DFT results

Formula, Space group, Case, Functional, Remark, Result, experiment
α-Ga2O3, R-3c, "+3% biaxial strain in the (0001) plane, other dimensions held", DFT-PBEsol, -, calculated smallest direct gap 2.228 eV, "unstrained Ga2O3 (α (corundum), R-3c): smallest direct gap 5.3 eV"
Sc2BN3, P-3m1, -, DFT-PBE, doubtful: it includes the strain energy of another functional's geometry, energy of formation -0.7 eV/atom, -
MoFe2Al, I4/mmm, -, LAK, doubtful: it relaxed to a cell whose proportions differ from the given one's by over 8%, net moment 0.0 μB/atom, -
ordered Mg0.5Hg0.5Se, Pm, (001) in-plane biaxial strain of +1%, DFT-PBEsol, -, mean electron mass 0.07 m_e, -
rutile vanadium dioxide, P42/mnm, -, WC, -, density of states within about 0.2 eV of the Fermi level 0.509 states/eV per atom; spin polarisation near the Fermi level 82.58 %; largest spin moment on one atom 0.882 μB, -
W2MoO9, P-3m1, -, PET-OMat-S (machine-learned potential), without LO-TO splitting, top optical phonon 981 cm-1, -
Y2Fe5Ni5, Amm2, (001) in-plane biaxial strain of +2%, MACE-MPA-0 (machine-learned potential), -, volume 15 Å³/atom, -
Rh3Co2B2C2, P63/mmc, -, DFT-PBE, -, volume 10 Å³/atom, -
ZrTiPd2Si4, Pm, (100) in-plane biaxial strain of -1%, DFT-r2SCAN, -, longest distance from Ti to its first shell of neighbours 2.705 Å; strain normal to the (100) plane 1.133 %, -
K2AuAs, Cmcm, +1% biaxial strain in the (001) plane, DFT-PBEsol, doubtful, hole mass (harmonic mean over directions) 1.416 m_e, -
CoNi2Si6, I4/mmm, (110) in-plane biaxial strain of -1%, DFT-PBE, -, strain normal to the (110) plane 1.129 %, -
HfZr3Ti2N6, Amm2, (001) in-plane biaxial strain of -3%, MACE-MPA-0 (machine-learned potential), -, volume 11 Å³/atom, -
TiSi2O6, C2, -1% biaxial strain in the (100) plane, MACE-MPA-0 (machine-learned potential), -, "energy relative to the unstrained cell 0.727 meV/atom; mean in-plane stress, positive in tension -0.780 GPa", -
Sn2SbI, P3m1, -, DFT-PBEsol, -, calculated band gap 0.0 eV, -
ZnHfSi2O7, C2, -, DFT-PBEsol, doubtful, hole mass (harmonic mean over directions) 2.830 m_e, -
TiPdSi2, Pmn21, -, DFT-PBE, -, density of states within about 0.2 eV of the Fermi level 0.431 states/eV per atom, -
AlGaAs2, Pmn21, -, revTPSS, doubtful: it includes the strain energy of another functional's geometry, energy relative to the Cm order -0.139 meV/atom, -
Rb2PtH6, Fm-3m, using the Cs2PtH6 cell parameters, DFT-PBEsol, -, mean distance to the nearest neighbour 1.989 Å; mean distance from the Rb site to its 12 nearest neighbours 3.177 Å, -
A-type praseodymium sesquioxide, P-3m1, (10-10) in-plane biaxial strain of -2%, DFT-PBE, -, "density of states within about 0.2 eV of the Fermi level 1.784 states/eV per atom; spin polarisation near the Fermi level 100 %; largest spin moment on one atom 1.875 μB; energy relative to the unstrained cell 5.842 meV/atom; mean in-plane stress, positive in tension -2.096 GPa", -
ordered W0.5Mo0.5S2, P-6m2, (0001) in-plane biaxial strain of -1%, PBE+D3(BJ), -, lattice constant a 3.119 Å; lattice constant c 12.14 Å; density 6.622 g/cm³; mean distance to the nearest neighbour 2.397 Å; shortest distance from W to its first shell of neighbours 2.401 Å; longest distance from W to its first shell of neighbours 2.401 Å, -
MgPbO3, R3c, -, r²SCAN+rVV10, -, shear modulus (Hill average) 74.21 GPa; Young's modulus (Hill average) 188.8 GPa; elastic constant C11 256.8 GPa; elastic constant C12 108.5 GPa; elastic constant C13 81.67 GPa, -
ilmenite-type manganese metastannate, -, (0001) in-plane biaxial strain of -0.75%, rigid-ion Morse (force field), -, volume 12 Å³/atom, unstrained MnSnO3 (R-3): volume 12.02 Å³/atom (diffraction)
Pb2BiAsO6, P4/mmm, -, MACE-MPA-0 (machine-learned potential), -, volume 15 Å³/atom, -
SC16 gallium(III) arsenide, -, -, DFT-PBEsol, without LO-TO splitting, top optical phonon 249 cm-1, "GaAs (F-43m): highest zone-centre phonon 269.1 cm⁻¹ (polycrystal, 295 K, micro-Raman)"
SrZrRu2Si2, P4mm, -, MACE-MPA-0 (machine-learned potential), -, shear modulus (Hill average) 46.12 GPa; Young's modulus (Hill average) 118.7 GPa; elastic constant C11 179.0 GPa; elastic constant C12 78.84 GPa; elastic constant C13 64.98 GPa; elastic constant C33 102.2 GPa, -
YAlTaNbO8, P2, -1% axial strain in the [010] direction, PBE0@PBE, -, calculated band gap 6.0 eV, -
Ba2Hf2O5S, I4/mmm, -1.5% axial strain in the [110] direction, DFT-PBE, -, lattice constant a 5.925 Å; lattice constant c 9.289 Å; density 7.575 g/cm³; mean distance to the nearest neighbour 2.315 Å; shortest distance from O to its first shell of neighbours 2.082 Å; longest distance from O to its first shell of neighbours 2.135 Å, -
hcp Ag, P63/mmc, +2.4% biaxial strain in the (10-10) plane, DFT-PBEsol, -, lowest optical phonon at the zone centre (negative if imaginary) 58.92 cm⁻¹, -
VSnSe4, P2/m, -1.5% axial strain in the [010] direction, PBE+rVV10L, -, net moment 0.0 μB/atom, -
IrPt, Cmmm, -, DFT-r2SCAN, -, volume 15 Å³/atom, -
Ca2TiRuO6, Pmm2, -, DFT-PBE, doubtful, spin polarisation near the Fermi level 23.84 %; largest spin moment on one atom 0.359 μB, -
AlB3N2Sb2, Cm, -, DFT-PBEsol, -, calculated band gap 0.0 eV, -